First-principles data

SrCaTiSnO₆ (Pmmm) was studied in rigid-ion Morse (force field), where its frequency of the highest optical mode at Γ in the computed cell equals 824.3 1/cm.

Within LDA, the (110) facet of B2 NiAl (Pm-3m) (22.3 Å film) is found to have an E_vac − EF of 4.9 eV. Experimentally, it has a work function of 4.81 eV (CsCl structure (B2), (110) face, photoemission low-energy cutoff).

Within PBEsol, substitutional Zn on the Al site in aluminum niobium oxide AlNbO₄ (Pnc2) (1 in 4) (remark: doubtful) is found to have a c-axis lattice parameter of 5.528 Å, a mean dopant-site bond length (CN = 6) of 2.099 Å and a volumetric strain based on volume per atom of 3.110 %.

Neutral antisite Li on the Ga sublattice in Li₂AuGa intermetallic (F-43m) (32-atom cell, from the pure elements) was studied in r2SCAN (remark: doubtful: it includes the strain energy of another functional's geometry), where its E_f equals 0.5 eV.